Calculated properties

According to MACE-MPA-0 (machine-learned potential), monoclinic ordered Hf₀.₂₅Ti₀.₇₅Ge₀.₅Si₁.₅ [P2] (+0.75% (001) biaxial strain) has a volume per atom of 15.3 Å³/atom.
According to rev-vdW-DF2, trigonal Pb₅C₃Ge₂ [P3m1] (external pressure of 1.5 GPa) has a volume per atom of 22.8 Å³/atom.
At the PET-MAD-S 1.6 (machine-learned potential) level, Y3TlP4 [Pm-3m] shows a volume per atom of 23.3 Å³/atom.
According to GGA-PBEsol, TaRhCo2 [P4/mmm] has a volume per atom of 12.5 Å³/atom.
At the MACE-MPA-0 (machine-learned potential) level, double perovskite Ba₂FeMoO₆ (external pressure of 1.5 GPa) shows a volume per atom of 13.7 Å³/atom. Experiment gives Ba2FeMoO6 (Fm-3m) at ambient pressure a volume of 13.13 Å³/atom (diffraction).
According to SevenNet-0 (machine-learned potential), tetragonal SrFeCO₂ [P4/mmm] (-4.5% uniaxial deformation along [001]) has a volume per atom of 11.4 Å³/atom.
According to rigid-ion Morse (force field), spinel NiCr₂O₄ [Fd3̄m] has a volume per atom of 10.5 Å³/atom. Measurements on NiCr2O4 (Fd-3m) find a volume of 10.24 Å³/atom (302 K, diffraction).
According to LDA, orthorhombic Sn₂CSi₅ [Cmm2] has a volume per atom of 19.9 Å³/atom.
At the LDA level, hexagonal ordered Ta₀.₅Nb₀.₅WTe₄ [P6̄m2] shows a volume per atom of 24.6 Å³/atom.
At the GGA-PBEsol level, monoclinic HgGaSe₂Br [P2/m] shows a volume per atom of 27.1 Å³/atom.
At the GGA-PBE level, Ca3CdF8 [Cmmm] shows a volume per atom of 13.9 Å³/atom.
At the LDA level, cubic CuPdNiGa [F4̄3m] shows a volume per atom of 12.1 Å³/atom.
At the GFN1-xTB (tight binding) level, monoclinic ordered Ga₀.₈Al₀.₂P [Cm] shows a volume per atom of 22.3 Å³/atom.
At the GGA-PBEsol level, orthorhombic MnCoPdNi [Pmm2] (+1.5% (001) biaxial strain) shows a volume per atom of 12.4 Å³/atom.
At the Tersoff (force field) level, trigonal ordered Ge₀.₂₅Si₀.₇₅ [P3m1] (+2.4% (0001) biaxial strain) shows a volume per atom of 21.4 Å³/atom.
According to r²SCAN, monoclinic Li₅NbO₅ [C2/m] has a volume per atom of 9.6 Å³/atom.